Simulation summary

PBE0 run on CsKO (space group C2/m), neutral K interstitial (K(i)), periodic cell with 36 atoms (remark: doubtful) finished: computed largest Eg near the Fermi energy = 1.141 eV, total spin magnetic moment of the cell = 1 Bohr magnetons
QSGW run on wurtzite ZnS (space group P63mc) finished: computed largest Eg near the Fermi energy = 4.235 eV, computed energy gap between occupied and unoccupied states = 4.235 eV [measured: band gap = 3.91 eV (2H, 2 K, gap at Gamma)]
r2SCAN0 run on In6AlAs6Sb (space group R3m), P substituting for As (site 6 of 6), 5.56% P finished: computed largest Eg near the Fermi energy = 0.931 eV, computed energy gap between occupied and unoccupied states = 0.931 eV
PBEsol+SOC run on FrCdCl3 (space group P63/mmc) finished: computed largest Eg near the Fermi energy = 3.491 eV, computed energy gap between occupied and unoccupied states = 3.491 eV
MS0 run on MgO8Cl2 (space group P21/c), neutral O vacancy (V(O)) (site 1 of 4), periodic cell with 44 atoms finished: computed largest Eg near the Fermi energy = 5.938 eV, computed energy gap between occupied and unoccupied states = 5.938 eV
r2SCAN+D4 run on Cd4Zn2S5Te (space group P1), substitutional N impurity at the S site (N(S)) (site 5 of 5), on 1 of 10 sublattice sites (remark: doubtful) finished: computed largest Eg near the Fermi energy = 0.662 eV
HSE run on Ba2AuP (space group R3m), substitutional S impurity at the P site (S(P)), on 1 of 7 sublattice sites finished: computed largest Eg near the Fermi energy = 1.012 eV, total spin magnetic moment of the cell = 1 Bohr magnetons, maximum spin magnetic moment on a single atom = 0.015 Bohr magnetons
HISS run on Cs3RbCd2Pb2 (space group Pm), substitutional Tl impurity at the Pb site (Tl(Pb)) (site 2 of 2), on 1 of 8 sublattice sites (remark: doubtful) finished: computed largest Eg near the Fermi energy = 0.443 eV, computed energy gap between occupied and unoccupied states = 0.443 eV
TPSSh run on Hg6SSe2Te3 (space group P1), neutral Te vacancy (site 1 of 3), 36-atom cell finished: computed largest Eg near the Fermi energy = 0.577 eV, computed energy gap between occupied and unoccupied states = 0.577 eV
HSE run on Cd6S4SeTe (space group P1), substitutional Mn impurity at the Cd site (Mn(Cd)) (next to 2 S, 1 Se and 1 Te), on 1 of 12 sublattice sites finished: computed largest Eg near the Fermi energy = 1.217 eV, computed energy gap between occupied and unoccupied states = 1.217 eV, total spin magnetic moment of the cell = 5 Bohr magnetons, maximum spin magnetic moment on a single atom = 4.502 Bohr magnetons
AM05 run on LiInPb2O6 (space group R3) finished: computed largest Eg near the Fermi energy = 0.616 eV, computed energy gap between occupied and unoccupied states = 0.616 eV
r2SCAN0 run on Gd2V2O7 (space group P-1), neutral vanadium vacancy (Vac(V)) (4-fold site), periodic cell with 44 atoms (remark: not the ground state; doubtful) finished: computed largest Eg near the Fermi energy = 3.346 eV
r²SCAN run on MgV2O6 (space group C2/m), neutral O interstitial (O(i)), periodic cell with 27 atoms finished: computed largest Eg near the Fermi energy = 2.364 eV, computed energy gap between occupied and unoccupied states = 2.364 eV
HSE run on SrP3 (space group C2/m) finished: computed largest Eg near the Fermi energy = 0.985 eV, computed energy gap between occupied and unoccupied states = 0.985 eV
HSE06+D3(BJ) run on tetradymite-type Sb2SeTe2 (space group R-3m), substitutional Be impurity at the Sb site (Be(Sb)), on 1 of 14 sublattice sites finished: computed largest Eg near the Fermi energy = 0.528 eV, computed energy gap between occupied and unoccupied states = 0.000 eV [measured: undoped Sb2SeTe2 (R-3m): band gap = 0.34 eV (296 K, optical transmission)]
HSE run on Cs2Na3LiAs2 (space group Pm), substitutional K impurity at the Na site (K(Na)) (next to 3 As, 1 Li and 2 Na), on 1 of 12 sublattice sites finished: computed largest Eg near the Fermi energy = 0.875 eV, computed energy gap between occupied and unoccupied states = 0.875 eV
HSE06+D3(BJ) run on tetradymite-type Bi2Te2Se (space group R-3m) finished: computed largest Eg near the Fermi energy = 0.494 eV, computed energy gap between occupied and unoccupied states = 0.494 eV [measured: band gap = 0.26 eV (tetradymite, rhombohedral, powder, 300 K, diffuse reflectance FT-IR)]
rVV10 run on montroydite (HgO) (space group Pnma), Co substituting for Hg, 1 in 16 (remark: doubtful) finished: computed largest Eg near the Fermi energy = 0.361 eV [measured: undoped HgO (Pnma): band gap = 1.9 eV (powder)]
optB88-vdW run on HgZn6S5Se2 (space group R3m), neutral Zn vacancy (V(Zn)) (site 4 of 6), periodic cell with 42 atoms finished: computed largest Eg near the Fermi energy = 0.839 eV, computed energy gap between occupied and unoccupied states = 0.000 eV
HSE run on Na2H6N4C4O5F (space group Cm), near configuration finished: computed largest Eg near the Fermi energy = 3.281 eV, computed energy gap between occupied and unoccupied states = 3.281 eV
HSE run on Sr2AlGeAs (space group P-1), neutral Sr vacancy (V(Sr)) (8-fold site), periodic cell with 30 atoms finished: computed largest Eg near the Fermi energy = 0.864 eV, computed energy gap between occupied and unoccupied states = 0.864 eV
vdW-DF2 run on Pb4SnSTe4 (space group Cm), substitutional Bi impurity at the Te site (Bi(Te)) (site 4 of 4), on 1 of 12 sublattice sites (remark: doubtful: this method may have relaxed the cell to another structure than the given one) finished: computed largest Eg near the Fermi energy = 0.752 eV, computed energy gap between occupied and unoccupied states = 0.000 eV
HISS run on trirutile-type MgTa2O6 finished: computed largest Eg near the Fermi energy = 5.287 eV, computed energy gap between occupied and unoccupied states = 5.287 eV [measured: band gap = 4.28 eV (absorption edge in optical transmission)]
r²SCAN run on FeBi2HfO6 (space group P21/c) finished: computed largest Eg near the Fermi energy = 1.231 eV, computed energy gap between occupied and unoccupied states = 0.883 eV
HSE run on InGa2Al3P6 (space group P1), B substituting for Ga, 1 in 6 finished: computed largest Eg near the Fermi energy = 2.214 eV, computed energy gap between occupied and unoccupied states = 2.214 eV
HSE run on BaAgSb (space group P-6m2), substitutional Bi impurity at the Sb site (Bi(Sb)) (site 2 of 2), on 1 of 12 sublattice sites finished: computed largest Eg near the Fermi energy = 0.541 eV, computed energy gap between occupied and unoccupied states = 0.541 eV
HSE run on LaGe2NbO8 (space group I-4), neutral Nb vacancy (V(Nb)), periodic cell with 60 atoms finished: computed largest Eg near the Fermi energy = 2.435 eV, computed energy gap between occupied and unoccupied states = 0.274 eV, total spin magnetic moment of the cell = 3 Bohr magnetons, maximum spin magnetic moment on a single atom = 0.561 Bohr magnetons
HSE06+D3(BJ) run on AgNCO (space group P21/m), Mg substituting for Ag, 1 in 8 finished: computed largest Eg near the Fermi energy = 2.889 eV, computed energy gap between occupied and unoccupied states = 0.000 eV
HSE06+D3(BJ) run on TiSn3S8 (space group P3m1), substitutional Sb impurity at the S site (Sb(S)) (site 7 of 8), on 1 of 24 sublattice sites (remark: doubtful: a missing or small moment may come from starting with too little spin, or none) finished: computed largest Eg near the Fermi energy = 0.259 eV, computed energy gap between occupied and unoccupied states = 0.000 eV, total spin magnetic moment of the cell = 0.000 Bohr magnetons, maximum spin magnetic moment on a single atom = 0.000 Bohr magnetons
DSH run on RbCuO2 (space group C2/c), substitutional Ba impurity at the Rb site (Ba(Rb)), on 1 of 8 sublattice sites (remark: doubtful) finished: computed largest Eg near the Fermi energy = 1.317 eV
DD-RSH-CAM run on Sr2CaWN4 (space group Pmn21) finished: computed largest Eg near the Fermi energy = 3.752 eV, computed energy gap between occupied and unoccupied states = 3.752 eV
vdW-DF-cx run on Ba2LaTaO6 (space group R-3) finished: computed largest Eg near the Fermi energy = 3.631 eV, computed energy gap between occupied and unoccupied states = 3.631 eV